DFT-LDA gives ordered In$_{0.5}$Ga$_{0.25}$Al$_{0.25}$As (No. 160) a volume of 25.2 Å³/atom.
MACE-MPA-0 (machine-learned potential) predicts that ZnSiTe3 (R3c) has a volume of 27.0 Å³/atom.
In experiments on unstrained Fe (Im-3m), the volume is 11.76 Å³/atom (298 K, diffraction). CHGNet 0.3.0 (machine-learned potential) gives bcc elemental iron (No. 229) (-3.6% uniaxial deformation along [001]) a volume of 11.5 Å³/atom.
GGA-PBEsol gives PbBi$_{2}$Te$_{4}$ (lead bismuth telluride) (No. 119) (at a pressure of 1.5 GPa) a volume of 33.8 Å³/atom.
GGA-PBEsol gives ordered PbZr$_{0.5}$Ti$_{0.5}$O$_{3}$ (No. 123) (at a pressure of 2.5 GPa) a volume of 13.0 Å³/atom.
In experiments on NaPb (I41/acd), the volume is 31.04 Å³/atom (diffraction). r2SCAN meta-GGA gives the Na-Pb compound NaPb (No. 123) a volume of 27.8 Å³/atom.
GFN1-xTB (tight binding) predicts that ordered WS$_{0.75}$Se$_{1.25}$ (No. 156) (+1% biaxial strain parallel to (0001)) has a volume of 18.4 Å³/atom.
revPBE+D3(BJ) predicts that the Tl-Bi compound TlBi (No. 221) (at a pressure of 1.5 GPa) has a volume of 28.6 Å³/atom.
Experimentally, Rb2SnCl6 (Fm-3m) has a volume of 28.94 Å³/atom (diffraction). PBE+D3 gives vacancy-ordered double perovskite rubidium hexachlorostannate(IV) (No. 225) a volume of 30.6 Å³/atom.
MACE-MPA-0 (machine-learned potential) predicts that Bi$_{3}$AlO$_{6}$ (bismuth aluminum oxide) (No. 146) has a volume of 14.7 Å³/atom.
As measured, unstrained SiO2 (P6222) has a volume of 13.23 Å³/atom (diffraction). non-SCC DFTB (tight binding) gives silicon(IV) oxide (No. 181) (+0.8% biaxial strain parallel to (0001)) a volume of 13.1 Å³/atom.
Experimentally, unstrained InN (P63mc) has a volume of 15.39 Å³/atom (diffraction). GGA-PBEsol gives wurtzite InN (P63mc) (+2.4% biaxial strain in the (0001) plane) a volume of 15.8 Å³/atom.
GGA-PBE predicts that HfTi2NbSi4 (Pmmm) (+2.4% biaxial strain in the (001) plane) has a volume of 16.1 Å³/atom.
In the lab, Pd (Fm-3m) shows a volume of 14.71 Å³/atom (diffraction). r2SCAN meta-GGA predicts that palladium (No. 225) has a volume of 14.9 Å³/atom.
As measured, MoN (P63mc) has a volume of 10.01 Å³/atom (diffraction). PET-OMAD-S (machine-learned potential) predicts that delta3-molybdenum mononitride has a volume of 9.8 Å³/atom.
GGA-PBEsol gives ordered Ge$_{0.5}$Si$_{0.5}$O$_{2}$ (No. 65) a volume of 8.7 Å³/atom.
In the lab, InP (F-43m) shows a volume of 25.03 Å³/atom (diffraction). PBE+D3(BJ) predicts that zinc blende indium monophosphide (No. 216) has a volume of 25.7 Å³/atom.
PBE+D3(BJ) predicts that HfZrSnS$_{6}$ (hafnium zirconium tin sulfide) (No. 156) has a volume of 22.0 Å³/atom.
Experimentally, BP (F-43m) has a volume of 11.68 Å³/atom (diffraction). WC gives wurtzite boron monophosphide (No. 186) a volume of 11.6 Å³/atom.
As measured, unstrained BaTiO3 (Amm2) has a volume of 12.87 Å³/atom (diffraction). PET-OMAD-S (machine-learned potential) predicts that orthorhombic perovskite barium titanium oxide (+1% biaxial strain parallel to (100)) has a volume of 12.9 Å³/atom.
When Se (P21/c) is measured, the volume is 30.13 Å³/atom (diffraction). r²SCAN+D3(BJ) gives elemental selenium (No. 154) a volume of 28.5 Å³/atom.
LAK predicts that ordered Cs$_{0.5}$K$_{0.5}$ (No. 221) (-3% biaxial strain parallel to (001)) has a volume of 93.1 Å³/atom.
PET-OMat-S (machine-learned potential) predicts that CuPt-ordered GaP$_{0.5}$As$_{0.5}$ (+0.75% biaxial strain parallel to (11$\bar{2}$0)) has a volume of 22.6 Å³/atom.
GGA-PBEsol gives trisodium thioantimonite (No. 161) a volume of 22.3 Å³/atom.